{"formula": "CuAu-ordered InGaP2", "sg": "P-4m2", "xc": "PW91", "mean atomic volume [Å³ per atom]": 24}
{"formula": "In4GaP3Sb2", "sg": "R3m", "case": "-1.5% biaxial strain in the (0001) plane", "xc": "PBEsol", "a [Å]": 4.207, "cell length c [Å]": 53.37, "crystallographic density D_x [g/cm^3]": 5.271, "avg. NN distance r_NN [Å]": 2.565, "shortest Sb nearest-neighbour distance [Å]": 2.644, "longest Sb–X distance (X = first-shell neighbor) [Å]": 2.808}
{"formula": "Mo2 Nb1 Re1 S8", "sg": "P3m1, no. 156", "xc": "rev-vdW-DF2", "mean atomic volume [Å³ per atom]": 18}
{"formula": "C1 N3 Nb4", "sg": "P-3m1, no. 164", "case": "biaxial ε_∥ = -2.4%, (11-20) plane", "xc": "PBEsol", "out-of-plane strain normal to (11-20) [%]": 1.652}
{"formula": "C1 N1 Ta1 V1", "sg": "P31m, no. 157", "case": "[11-20] axis strained uniaxially by +0.75%", "xc": "PBEsol", "calculated bandgap energy [eV]": 0.0}
{"formula": "6H-SiC", "sg": "P63mc, no. 186", "case": "P63mc starting geometry (form 1)", "xc": "r²SCAN+D3(BJ)", "calculated minimum direct band gap [eV]": 3.557, "lab value": "SiC (3C, F-43m): smallest direct gap = 6.0 eV (298 K)"}
{"formula": "Bi1 Fe2 O6 Sc1", "sg": "R3, no. 146", "case": "spin polarisation off", "xc": "PBEsol", "mean atomic volume [Å³ per atom]": 10}
{"formula": "Hf1 Li8 O6", "sg": "R-3, no. 148", "case": "biaxial ε_∥ = -1%, (0001) plane", "xc": "PET-OMat-S (machine-learned potential)", "ΔE vs. the undeformed cell [meV/atom]": 1.149, "half-trace of the in-plane stress tensor (compression negative) [GPa]": -2.096}
{"formula": "S4 Sn1 Ta1", "case": "2D form", "xc": "BLYP", "D(E) averaged from about 0.2 eV below to about 0.2 eV above E_F [states/eV per atom]": 0.412}
{"formula": "Nb1 S8 Ti1 V2", "sg": "Pm, no. 6", "xc": "PBEsol", "net magnetization [μ_B/atom]": 0.1}
{"formula": "Al2 Li3 O6 Ti1", "sg": "C2/m, no. 12", "xc": "PBEsol", "mean atomic volume [Å³ per atom]": 8}
{"formula": "NaCl-type SnS", "xc": "PBE", "mean atomic volume [Å³ per atom]": 25, "lab value": "volume = 24.39 Å³/atom (diffraction)"}
{"formula": "Mo3TlTe3", "sg": "P63/m", "case": "-2.4% uniaxial strain along [0001]", "xc": "PBEsol", "a [Å]": 9.508, "cell length c [Å]": 4.452, "crystallographic density D_x [g/cm^3]": 8.337, "avg. NN distance r_NN [Å]": 2.849, "shortest Te nearest-neighbour distance [Å]": 2.826, "longest Te–X distance (X = first-shell neighbor) [Å]": 2.834, "lab value": "unstrained Mo3TlTe3 (Tl2Mo6Se6 type, P63/m): a = 9.428, c = 4.583 Å (single crystal, X-ray diffraction)"}
{"formula": "PbSbAsO6", "sg": "P312", "case": "+2% biaxial strain in the (0001) plane", "xc": "PBE", "remark": "without LO-TO splitting", "highest Γ-point phonon frequency [cm⁻¹]": 640}
{"formula": "IrCoGeSi", "sg": "P21", "case": "-1% uniaxial strain along [001]", "xc": "r2SCAN", "mean atomic volume [Å³ per atom]": 13}
{"formula": "CdHg2Zn2Te5", "sg": "Imm2", "case": "+2.25% uniaxial strain along [100], other dimensions held", "xc": "PBEsol", "ΔE vs. the undeformed cell [meV/atom]": 3.440, "axial stress under uniaxial loading (tensile positive) [GPa]": 1.516}
{"formula": "B12 La1 Pb1", "sg": "P4/mmm, no. 123", "xc": "LDA", "remark": "doubtful: it includes the strain energy of another functional's geometry", "enthalpy of formation [eV/atom]": -0.2}
{"formula": "rock-salt NaH", "case": "biaxial ε_∥ = -0.5%, (001) plane", "xc": "AM05", "calculated bandgap energy [eV]": 3.7}
{"formula": "Ca1 Cr2 Ge2 O8", "sg": "P-3c1, no. 165", "xc": "PBE+U", "a [Å]": 5.333, "cell length c [Å]": 15.97}
{"formula": "ordered Hf0.75Ti0.25O2", "sg": "Amm2, no. 38", "xc": "r2SCAN", "mean atomic volume [Å³ per atom]": 11}
{"formula": "ordered Zr0.5Ti0.5S2", "sg": "P-3m1, no. 164", "case": "biaxial ε_∥ = +2.4%, (0001) plane", "xc": "LDA+SOC", "remark": "doubtful: the gap is so narrow that the bands may be crossed or inverted", "calculated bandgap energy [eV]": 0.0}
{"formula": "Sb2SeTe2", "case": "sheet, -0.5% uniaxial strain along a shortest lattice vector", "xc": "PBEsol", "remark": "without LO-TO splitting", "highest Γ-point phonon frequency [cm⁻¹]": 187}
{"formula": "Ge1 Li1 Mg2", "sg": "Fm-3m, no. 225", "case": "using the LiAg2Ge cell parameters", "xc": "r2SCAN", "D(E) averaged from about 0.2 eV below to about 0.2 eV above E_F [states/eV per atom]": 0.411, "⟨v_F⟩ [10⁵ m/s]": 8.146}
{"formula": "SnGe3O8", "sg": "Cmmm", "case": "-2.4% uniaxial strain along [010]", "xc": "PBEsol", "mean atomic volume [Å³ per atom]": 10}